Q: What does vdW-DF-cx give for paraelectric SbSI?
A: The V/N is 28.8 Å3/atom.
In the lab, it shows a volume of 29.49 Å³/atom (diffraction).